Simulation summary

Crystal  Space group  Case  Theory  Remark  Average volume per atom [Å3/atom]  experiment
SnGe  I-4m2, No. 119  -  GFN1-xTB (tight binding)  -  20  -
HfNb2CN2  P-3m1, No. 164  -  DFT (PBE)  -  11  -
KSrWNbO6  F-43m, No. 216  -  r2SCAN meta-GGA  -  13  -
RuGe2  Fm-3m, No. 225  -  DFT (PBEsol)  -  17  -
hexagonal tungsten carbide  -  +0.5% biaxial strain parallel to (0001)  PET-OMat-S (machine-learned potential)  -  11  unstrained WC (P-6m2): volume 10.32 Å³/atom (diffraction)
Cs2AuO4  I4/mmm, No. 139  -  DFT (PBEsol)  -  18  -
α-quartz-type iron phosphate  P3121, No. 152  -  r2SCAN meta-GGA  not the ground state  14  volume 13.62 Å³/atom (173 K, diffraction)
sulvanite Cu3VS4  P-43m, No. 215  -  PET-OMat-S (machine-learned potential)  -  20  volume 19.59 Å³/atom (diffraction)
sillimanite (Al2SiO5)  Pnma, No. 62  -  DFT (PBEsol)  -  10  volume 10.38 Å³/atom (298 K, diffraction)
LuMnHg2  P4/mmm, No. 123  -1% biaxial strain parallel to (100)  DFT (PBEsol)  -  20  -
Ni5Zn4Sn  P4/mmm  -  DFT (PBE)  -  13  -
Pt3Mg3Ga2  Pmm2, No. 25  -  SevenNet-l3i5 (machine-learned potential)  -  16  -
AuIn2  P-3m1  -  DFT (PBEsol)  -  23  AuIn2 (Fm-3m): volume 22.91 Å³/atom (diffraction)
tetragonal Ruddlesden-Popper Sr3Hf2O7  I4/mmm  -  DFT (PBE)  -  15  -
MnVP2  Pmn21, No. 31  -2% axial strain in the [100] direction  PET-MAD-S 1.6 (machine-learned potential)  -  12  -
Sr2HfZrN4  C2/m  +3% uniaxial strain along [100]  vdW-DF-C09  -  14  -